Crystal & Space group & Case & experimental value & Method & Remark & Result \\
\hline
Lu2O2S & P-3m1 & - & - & PBE+D3(BJ) & - & volume per atom 15.4 Å³/atom \\
ordered SrHf$_{0.5}$Zr$_{0.5}$O$_{3}$ & No. 123 & - & - & PBE & - & crystallographic density D$_{x}$ 6.253 g/cm³; average distance from each atom to its closest neighbor 2.245 angstrom; cell parameter a 4.156 angstrom; length of lattice vector c 8.315 angstrom; mean bond length between the Zr site and its 6 nearest neighbours 2.083 angstrom \\
B$_{6}$N$_{5}$P & No. 8 & (001) in-plane biaxial strain of -1.5% & - & rev-vdW-DF2 & doubtful: a label or description may not fit the structure that was computed & density of states within about 0.4 eV of the Fermi energy 0.122 states/eV per atom; total energy per atom referenced to zero strain 6.938 meV atom⁻¹; ⟨σ$_{∥}$⟩ (tension positive) -6.138 GPa \\
SnSi$_{5}$C$_{6}$ & No. 156 & at 4.5 GPa & - & GFN1-xTB (tight binding) & without LO-TO splitting & top zone-centre optical mode 908 cm^-1 \\
ordered Mg$_{0.25}$Cd$_{0.5}$Zn$_{0.25}$O & No. 156 & - & - & PBEsol & - & cell parameter a 3.388 angstrom; length of lattice vector c 11.25 angstrom; crystallographic density D$_{x}$ 5.619 g/cm³; average distance from each atom to its closest neighbor 2.022 angstrom \\
TlFeO3 & R-3c & - & - & LDA & doubtful: it includes the strain energy of another functional's geometry & formation energy per atom -1.16 eV atom⁻¹ \\
orthorhombic Ag2SO4 & Fddd & - & - & r2SCAN & - & effective mass of electrons 0.47 m_e \\
HInO2 & Pmn21 & - & volume 9.80 Å³/atom (diffraction) & PBE & - & volume per atom 10.4 Å³/atom \\
WNbO$_{4}$ & No. 119 & - & - & PET-MAD-S 1.6 (machine-learned potential) & - & volume per atom 11.3 Å³/atom \\
ReSSe & No. 186 & - & - & LDA & doubtful: it includes the strain energy of another functional's geometry & formation energy per atom -0.30 eV atom⁻¹ \\
LiMnAsO4 & Pnma & +1% uniaxial strain along [001] & - & PBE & not the ground state & effective mass of electrons 0.42 m_e \\
AgF & Pm-3m & - & AgF (NaCl structure, Fm-3m): zone-centre TO phonon 5.1 THz & LDA & without LO-TO splitting & top zone-centre optical mode 184 cm^-1 \\
GeSi$_{11}$ & No. 25 & under uniaxial strain of +1% in the [010] direction & - & PBEsol & - & cell parameter a 3.860 angstrom; unit-cell parameter b 11.71 angstrom; length of lattice vector c 5.430 angstrom; crystallographic density D$_{x}$ 2.581 g/cm³; average distance from each atom to its closest neighbor 2.362 angstrom; minimum distance from Ge to its nearest neighbors 2.391 angstrom \\
ordered In$_{0.5}$Al$_{1.5}$O$_{3}$ & No. 146 & - & - & MACE-MPA-0+D3(BJ) (machine-learned potential) & without LO-TO splitting & top zone-centre optical mode 713 cm^-1 \\
Al$_{3}$CoLu$_{2}$ & No. 194 & - & - & PBE & - & volume per atom 18.0 Å³/atom \\
AgInCu & No. 107 & - & - & rev-vdW-DF2 & - & density of states within about 0.2 eV of the Fermi energy 0.262 states/eV per atom \\
α-FeSO4 & Cmcm & spins alternating (110) planes & FeSO4 (CrVO4 type, Cmcm): ordered moment 4.1 μB (for Fe) & PBE & - & largest on-site spin moment 3.314 μ_B; relative energy vs. the run started from ferromagnetic order -10.67 meV per Fe atom \\
PdNiSi2 & Pmn21 & - & - & r2SCAN & - & crystallographic density D$_{x}$ 6.840 g/cm³; average distance from each atom to its closest neighbor 2.339 angstrom; cell parameter a 3.386 angstrom; unit-cell parameter b 5.387 angstrom; length of lattice vector c 5.890 angstrom; mean bond length between the Pd site and its 10 nearest neighbours 2.588 angstrom \\
ordered Na$_{2}$Mo$_{0.5}$W$_{0.5}$O$_{4}$ & No. 216 & +2.4% [110] uniaxial strain, lateral dimensions fixed & - & optB88-vdW & doubtful & effective mass of electrons 7.29 m_e \\
PtNi & P4/nmm & - & - & PET-OMat-S (machine-learned potential) & - & volume per atom 13.3 Å³/atom \\
LuLaO$_{3}$ & No. 156 & - & - & r²SCAN+rVV10 & doubtful & effective mass of electrons 1.22 m_e \\
InB$_{5}$N$_{6}$ & No. 8 & - & - & r2SCAN & - & crystallographic density D$_{x}$ 4.446 g/cm³; average distance from each atom to its closest neighbor 1.539 angstrom; cell parameter a 11.67 angstrom; unit-cell parameter b 2.610 angstrom; length of lattice vector c 6.231 angstrom; conventional-cell β 95.65 degrees \\
Al$_{2}$LuScO$_{6}$ & No. 121 & - & - & SevenNet-l3i5 (machine-learned potential) & - & lowest zone-centre optic mode frequency (negative when imaginary) -253.1 cm^-1 \\
Rb$_{2}$SiBrI$_{5}$ & No. 107 & - & - & MACE-MPA-0 (machine-learned potential) & - & lowest zone-centre optic mode frequency (negative when imaginary) -28.74 cm^-1 \\